{"formula": "NbW3S8", "sg": "Pmm2", "case": "+2.4% uniaxial strain along [001]", "xc": "GGA-PBE", "calculated band gap [eV]": 0.00}
{"formula": "cesium lutetium sulfide CsLuS2", "sg": "#194", "case": "+3% biaxial strain in the (0001) plane, other dimensions held", "xc": "TPSS", "calculated band gap [eV]": 2.38}
{"formula": "barium indium nitride Ba6In5N", "sg": "#167", "case": "-3.6% biaxial strain in the (11-20) plane", "xc": "GGA-PBE", "calculated band gap [eV]": 0.00}
{"formula": "TiPtS2Se2", "sg": "#156", "case": "on the lattice of SnPtS2Se2", "xc": "rev-vdW-DF2", "remark": "doubtful: the gap is so narrow that the bands may be crossed or inverted", "calculated band gap [eV]": 0.09}
{"formula": "LaPbAlTiO6", "sg": "#129", "xc": "LDA", "calculated band gap [eV]": 1.58}
{"formula": "wurtzite InP", "sg": "#186", "case": "+2% biaxial strain in the (0001) plane", "lab value": "InP (P63mc): band gap = 1.42 eV (nanostructure, 300 K, photoluminescence)", "xc": "PBE+D3(BJ)", "calculated band gap [eV]": 0.52}
{"formula": "calcium scandium germanide CaSc2Ge2", "sg": "#99", "xc": "HSE", "calculated band gap [eV]": 0.75}
{"formula": "Cs2Ge2Br3I3", "sg": "Cm", "case": "-1.2% biaxial strain in the (001) plane", "xc": "LDA", "calculated band gap [eV]": 0.38}
{"formula": "lithium zirconium tungsten oxide Li2ZrWO6", "sg": "#146", "xc": "LDA", "calculated band gap [eV]": 3.13}
{"formula": "SnGeBi4Te8", "case": "two-dimensional crystal, +3.6% biaxial strain in its plane", "xc": "HSE06@PBE", "calculated band gap [eV]": 0.79}
{"formula": "YScV2Si4S4", "sg": "#107", "case": "+2.4% biaxial strain in the (001) plane", "xc": "RPBE", "calculated band gap [eV]": 0.00}
{"formula": "hexagonal Nb5Si3", "lab value": "Nb5Si3 (I4/mcm): band gap = 0 eV (metallic, no gap)", "xc": "PBE+rVV10L", "calculated band gap [eV]": 0.00}
{"formula": "tin lead germanide SnPb2Ge3", "sg": "#119", "case": "+0.75% biaxial strain in the (001) plane", "xc": "r2SCAN+D3(BJ)", "calculated band gap [eV]": 0.00}
{"formula": "HfNb2O6", "sg": "P-3m1", "xc": "LDA", "calculated band gap [eV]": 0.00}
{"formula": "zinc-blende GaAs", "sg": "F-43m", "lab value": "band gap = 1.35 eV (cubic)", "xc": "GW (G₀W₀@PBE)", "calculated band gap [eV]": 1.35}
{"formula": "W4S3Se4Te", "sg": "#156", "case": "at 1 GPa", "xc": "rev-vdW-DF2", "calculated band gap [eV]": 0.50}